Calculated properties

Task: estimate the GGA-PBEsol result for tetragonal SrGaAlS4 in P4/nbm.
Answer: orientationally averaged electronic relative permittivity εr,∞ 5.132, direction-averaged n(0) 2.265 and ne − no 0.164

Task: estimate the HLE16 result for CsLiZnO2 in I-4m2.
Answer: orientationally averaged electronic relative permittivity εr,∞ 3.023, direction-averaged n(0) 1.739 and ne − no -0.034

Task: estimate the GGA-PBEsol result for trigonal NaLi2LaP2 in P-3m1 (remark: doubtful).
Answer: orientationally averaged electronic relative permittivity εr,∞ 10.87 and direction-averaged n(0) 3.298

Task: estimate the r2SCAN meta-GGA result for rhombohedral calcium titanium trioxide in R-3.
Answer: orientationally averaged electronic relative permittivity εr,∞ 4.358, direction-averaged n(0) 2.087 and ne − no -0.225
Experimentally, CaTiO3 (Pnma) has an electronic permittivity of 5.7 (single crystal, infrared reflectivity fit). Experimentally, CaTiO3 (orthorhombic, Pnma) has a refractive index of 2.33 (at 589 nm). Experimentally, CaTiO3 (perovskite, Pnma) has a size of the birefringence of 0.017 (at 589 nm).